DFT results

GW (G0W0@PBEsol) run on wurtzite MgTe finished: theoretical minimum direct energy gap = 3.691 eV [measured: band gap 3.49 eV (β, wurtzite, direct)]
GW (G0W0@PBEsol) run on alpha-LiAlO₂ (R-3m, rhombohedral), (0001) in-plane biaxial strain of +1.2% finished: theoretical minimum direct energy gap = 9.036 eV
PBE+D3(BJ) run on Hf₂ZrS₆ (P-3m1, trigonal), (0001) in-plane biaxial strain of -0.75% finished: theoretical minimum direct energy gap = 1.514 eV
HSE06@PBE run on Al₃GaO₆ (R3, rhombohedral), (0001) in-plane biaxial strain of +1% finished: theoretical minimum direct energy gap = 6.414 eV [measured: Al3GaO6 (alloy, R-3c): band gap 7.88 eV (film, XPS energy-loss onset)]
HSE06@PBE run on berlinite-type BPO₄, (0001) in-plane biaxial strain of +1% finished: theoretical minimum direct energy gap = 9.317 eV
HSE06@PBE run on AsAlO3 (R3m), at 6 GPa finished: theoretical minimum direct energy gap = 5.647 eV
HSE06@PBE run on rock-salt RbH (Fm-3m) finished: theoretical minimum direct energy gap = 3.824 eV [measured: band gap 4.91 eV (powder, optical transmission)]
r²SCAN+rVV10 run on Pb₃S₂Te (I4/mmm, tetragonal), under uniaxial strain of -1% in the [001] direction finished: theoretical minimum direct energy gap = 0.395 eV
PBE0 run on Al₂Se₂ClBr (Pmm2, orthorhombic), (001) in-plane biaxial strain of -2.4% finished: theoretical minimum direct energy gap = 2.861 eV
PBE0 run on BaCaHf₂O₆ (Pmm2, orthorhombic), pressure: 2 GPa finished: theoretical minimum direct energy gap = 6.129 eV
HSE06@PBE run on ZrSiC₂ (P3m1, trigonal), (0001) biaxial strain, ε∥ = +1.6%, ε⊥ = 0 finished: theoretical minimum direct energy gap = 1.731 eV
LAK run on YAl₂BN₄ (Pm, monoclinic) finished: theoretical minimum direct energy gap = 2.819 eV
HSE06@PBE run on HgZnS₂ (P3m1, trigonal) finished: theoretical minimum direct energy gap = 1.454 eV
HSE06@PBE run on Bi₅SbSe₂Te₇ (P3m1, trigonal), (0001) biaxial strain, ε∥ = +1%, ε⊥ = 0 finished: theoretical minimum direct energy gap = 0.338 eV
PBE run on InGa₂Al₅N₈ (P-42m, tetragonal), (001) in-plane biaxial strain of -1.5% finished: theoretical minimum direct energy gap = 2.411 eV
GW (G0W0@PBE) run on ScNbO4 (P-4m2), at 5 GPa finished: theoretical minimum direct energy gap = 3.299 eV [measured: ScNbO4 (monoclinic wolframite-type, P2/c) at ambient pressure: band gap 4.8 eV (powder, UV-vis diffuse reflectance)]
HSE06@PBE run on beta-NaS, (11-20) in-plane biaxial strain of +1.5% finished: theoretical minimum direct energy gap = 2.263 eV
HSE06+D3(BJ) run on Cs6OBr4 (R-3c), -1.6% biaxial strain in the (0001) plane finished: theoretical minimum direct energy gap = 2.951 eV
GW (G0W0@PBE) run on GaAl₂P₃ (P3m1, trigonal) finished: theoretical minimum direct energy gap = 3.057 eV
GW (G0W0@PBE) run on Li2O (Fm-3m), -1.6% biaxial strain in the (111) plane finished: theoretical minimum direct energy gap = 8.011 eV
PBE run on RbOH (Cmcm, orthorhombic) finished: theoretical minimum direct energy gap = 2.933 eV
LDA run on Ba₂CaWS₆ (I4/m, tetragonal), (001) in-plane biaxial strain of -3% (remark: doubtful: the gap is so narrow that the bands may be crossed or inverted) finished: theoretical minimum direct energy gap = 0.255 eV
LDA run on Ba3SrNb2O9 (P-3m1), +3% biaxial strain in the (0001) plane, other dimensions held finished: theoretical minimum direct energy gap = 2.755 eV
rVV10 run on WMoO₆ (Pm, monoclinic), (001) in-plane biaxial strain of +1.5% finished: theoretical minimum direct energy gap = 2.541 eV
rSCAN run on AlBN₂ (P-6m2, hexagonal) finished: theoretical minimum direct energy gap = 2.849 eV
GW (G0W0@PBEsol) run on anatase-type ZrO₂ (I4₁/amd, tetragonal) finished: theoretical minimum direct energy gap = 5.984 eV [measured: ZrO2 (monoclinic, P21/c): smallest direct gap 5.3 eV (electron energy loss spectroscopy)]
PBE+D3(BJ) run on MoSSe (P6₃mc, hexagonal), (0001) in-plane biaxial strain of +2.25% finished: theoretical minimum direct energy gap = 1.374 eV
PBE run on HfZrTi2O8 (C222), +2% biaxial strain in the (100) plane, other dimensions held finished: theoretical minimum direct energy gap = 2.166 eV
WC run on ScCu₂AlO₄ (P-3m1, trigonal) finished: theoretical minimum direct energy gap = 2.332 eV
PBEsol run on AlAs, (001) in-plane biaxial strain of +1.5% finished: theoretical minimum direct energy gap = 1.685 eV [measured: unstrained AlAs (F-43m): smallest direct gap 3.0 eV (approximate)]
LDA run on InAlN₂ (I-42d, tetragonal) finished: theoretical minimum direct energy gap = 1.443 eV [measured: Al0.5In0.5N (alloy, wurtzite, P63mc): optical gap 2.56 eV (film, sputtered on sapphire, degenerate n-type 10^20-10^21 cm-3, Burstein-Moss shifted)]
HSE06@PBE run on Zn₃STe₂ (C222, orthorhombic), (001) in-plane biaxial strain of +2.4% finished: theoretical minimum direct energy gap = 1.918 eV